compound & symmetry & case & functional & remark & result & measured \\
\hline
CoNi2Sn4 & C2/m, no. 12 & (110) surface plane, film thickness 7.6 Å & HSEsol+SOC & - & electronic density of states near the Fermi level (within about 0.2 eV) 0.490 states/eV per atom & - \\
ZrSSe & Pnma & (010) surface, 3.8 Å film & DFT-HSE06 & - & mean NN distance 2.433 Å; distance between the top and bottom atomic planes of the slab 2.975 Å; minimum atomic pair distance r_min 2.382 Å & - \\
Fe5PtPd3Ni & P4mm, no. 99 & (110) surface plane, film thickness 3.7 Å & DFT-PBEsol & - & magnetic moment per atom 1.78 μB per atom & - \\
MgLa2Co2 & Immm, no. 71 & (010) surface plane, film thickness 11.4 Å & DFT (LDA) & - & calculated VBM–CBM gap 0.00 eV & - \\
BaNi2SnSb & P4/nmm, no. 129 & neutral V_Ba, cell size N_atoms = 30 & DFT-PBEsol & - & electronic density of states near the Fermi level (within about 0.4 eV) 0.708 states/eV per atom & - \\
SnGeSb4Te8 & Pm & neutral Sb vacancy (site 2 of 4), 28-atom cell & DFT-r2SCAN & - & calculated HOMO-LUMO gap 0.000 eV & - \\
Y2CI2 & R-3m, no. 166 & nanosheet, number of layers: 1 & rSCAN & - & reciprocal of the direction-averaged inverse hole effective mass 0.362 m₀ & - \\
Sc3Cu2 & P4/mmm, no. 123 & - & DFT-r2SCAN & - & a-axis length 3.233 Å; unit-cell edge length c 17.85 Å; mass per unit volume 4.664 g cm⁻³; mean NN distance 2.840 Å; minimum atomic pair distance r_min 2.792 Å & - \\
Ti2Ru & Cmcm, no. 63 & - & DFT-PBEsol & - & E_f -0.53 eV/atom & - \\
Sr2Pd3ZnSi4 & P-4m2, no. 115 & - & DFT-r2SCAN & - & a-axis length 4.271 Å; unit-cell edge length c 10.17 Å & - \\
Pb3SSe2 & P-1 & As substituting for Se (site 1 of 2), 1 in 8 & SG4 & doubtful & substitution energy 1.41 eV & - \\
CuZn8 & I4/mmm & Mg substituting for Zn (next to 2 Cu and 10 Zn), 1 in 24 & DFT-r2SCAN & - & a-axis length 8.105 Å; unit-cell edge length c 3.822 Å; average bond length at the dopant site (12 nearest neighbors) 2.737 Å; ΔV/V (per-atom volumes) 1.405 % & - \\
AlAs & - & Bi_As, 6.25% Bi doping & AM05 & - & calculated largest energy gap near the Fermi level 1.181 eV; calculated HOMO-LUMO gap 1.181 eV & undoped AlAs (F-43m): band gap 2.16 eV \\
Mg6CdZnS8 & P4/mmm, no. 123 & As_S (next to 6 Mg), 1/16 substitution & DD-PBE0 & doubtful & calculated largest energy gap near the Fermi level 0.308 eV; total magnetization of the cell 1 μB; maximum local spin moment 0.432 μB & - \\
Ir2InO6 & P-31m, no. 162 & - & DFT-r2SCAN & - & a-axis length 5.155 Å; unit-cell edge length c 4.556 Å; mass per unit volume 9.425 g cm⁻³; mean NN distance 2.002 Å; minimum atomic pair distance r_min 1.979 Å & - \\
TaNb14Mo & P4/mmm & neutral Mo-on-Nb antisite (site 4 of 5), 32-atom cell, from the pure elements & DFT-r2SCAN & - & defect formation enthalpy ΔH_f -0.24 eV & - \\
Fe2GaSi & P4/mmm & Zn substituting for Si, 1 in 8 & DFT-r2SCAN & doubtful: the cells may be in different spin or electronic states, so their differences needn't come from the stated change & electronic density of states near the Fermi level (within about 0.4 eV) 0.602 states/eV per atom; spin polarization P close to the Fermi level -24.24 %; total magnetization of the cell 4.562 μB; maximum local spin moment 1.171 μB & - \\
MnNi14As & P4/mmm, no. 123 & neutral V_Ni (site 1 of 5), cell size N_atoms = 32 & DFT-PBEsol & doubtful & total magnetization of the cell 18.39 μB & - \\
Hg2Zn3Te5 & Cm, no. 8 & - & DFT-PBEsol & - & E_f -0.29 eV/atom & - \\
Ti2Ru3Ni2Al3 & C2/m & (110) surface, 8.0 Å film & DFT-PBEsol & - & surface energy γ 2.50 J m-2 & - \\
Ru8GeSi7 & P4/mmm, no. 123 & Sb_Si (site 5 of 5), 14.3% Sb doping & DFT-r2SCAN & - & a-axis length 4.159 Å; unit-cell edge length c 12.15 Å; average bond length at the dopant site (8 nearest neighbors) 2.690 Å; ΔV/V (per-atom volumes) 4.989 % & - \\
MnAlF5 & Cmcm & Ga substituting for Al, 1 in 6 & GW (G₀W₀@r2SCAN) & - & calculated largest energy gap near the Fermi level 7.255 eV; calculated HOMO-LUMO gap 7.255 eV & - \\
Au2Sb & P6_3/mmc, no. 194 & Si_Sb, 1/8 substitution & DFT-PBEsol & - & electronic density of states near the Fermi level (within about 0.4 eV) 0.355 states/eV per atom & - \\
ScTeI & Pmmn, no. 59 & nanosheet, number of layers: 1 & r2SCAN+rVV10 & - & calculated VBM–CBM gap 1.12 eV & - \\
Ti3MoCo2Si3 & Amm2, no. 38 & (010) surface plane, film thickness 16.1 Å & DFT-HSE06 & - & vacuum work function 4.09 eV & - \\
In3GaTe2Se2 & Pm, no. 6 & - & rVV10 & - & E_f -0.37 eV/atom & - \\
Pd3Pb2Se2 & R-3m & - & DFT-PBEsol & - & electronic density of states near the Fermi level (within about 0.4 eV) 0.392 states/eV per atom & - \\
Hf2ZrTiTe8 & C2/m, no. 12 & nanosheet, number of layers: 1 & r2SCAN+D3(BJ) & - & energy of cleavage 0.37 J m-2 & - \\
Si7C5Ge2 & Imm2 & Sb substituting for Ge, 1 in 4 & DFT-r2SCAN & - & substitution energy 0.97 eV & - \\
Mg3LaAl8 & P3, no. 143 & neutral V_Al (site 1 of 4), cell size N_atoms = 36 & DFT-r2SCAN & - & average outward breathing displacement of the defect's nearest neighbours -0.133 Å; largest host-atom relaxation distance 0.149 Å & - \\
CsLiZrF6 & P312 & (11-20) surface, 8.2 Å film & DFT-r2SCAN & - & ionization potential (IP) 7.34 eV & - \\
LaCoIn5 & P4/mmm, no. 123 & Sr_La, 1/4 substitution & AM05 & doubtful: it includes the strain energy of another functional's geometry & substitution energy 0.86 eV & - \\